First-principles data

Crystal & Space group & System & Method & Remark & Highest-frequency Γ mode without LO–TO splitting [cm⁻¹] & experimental value \\
\hline
PtS2 & P-3m1 & - & LDA & without LO-TO splitting & 349 & PtS2 (P-3m1): highest zone-centre phonon 343 cm⁻¹ (film, Raman) \\
ordered ZnSe0.5Te0.5 & P3m1 & under an applied pressure of 4 GPa & MACE-MPA-0 (machine-learned potential) & without LO-TO splitting & 220 & - \\
ordered In0.5Ga0.5N & P3m1 & - & PBEsol & without LO-TO splitting & 646 & - \\
hafnium zirconium niobium sulfide (HfZrNb2S8) & C2/m & - & PET-OMAD-S (machine-learned potential) & without LO-TO splitting & 355 & - \\
2H-GaSb & - & - & LDA & without LO-TO splitting & 231 & GaSb (F-43m): highest zone-centre phonon 226 cm⁻¹ (by Raman scattering, on a bulk sample) \\
3R-MoSe2 & - & (0001)-plane biaxial strain: -2% & PBE+D3(BJ) & without LO-TO splitting & 351 & MoSe2 (2H, P63/mmc): highest zone-centre phonon 353 cm⁻¹ (few layers, film, 2 layers, 300 K, confocal Raman) \\
NiRu2 & Immm & - & PET-OMat-S (machine-learned potential) & without LO-TO splitting & 240 & - \\
TaNbCN & P3m1 & - & PET-MAD-S 1.6 (machine-learned potential) & without LO-TO splitting & 703 & - \\
MgCdSSe & R3m & +1.2% uniaxial strain parallel to [0001] & PBEsol & without LO-TO splitting & 333 & - \\
GaAlBN3 & P3m1 & - & PET-OMAD-S (machine-learned potential) & without LO-TO splitting & 1079 & - \\
WMoSTe3 & P3m1 & - & rVV10 & without LO-TO splitting & 360 & - \\
ordered In0.5Ga0.5Se & R3m & (0001)-plane biaxial strain: +2% & PBE+D3(BJ) & without LO-TO splitting & 254 & - \\
MgCd5Se5Te & Cm & - & PET-MAD-S 1.6 (machine-learned potential) & without LO-TO splitting & 284 & - \\
Hg4Zn4S7Se & P3m1 & - & PBE & without LO-TO splitting & 313 & - \\
indium gallium arsenide (In5GaAs6) & P-4m2 & - & PBEsol & without LO-TO splitting & 239 & - \\
lutetium indium gallium oxide (LuInGa2O6) & P-3m1 & (0001)-plane biaxial strain: -1% & PBEsol & without LO-TO splitting & 677 & - \\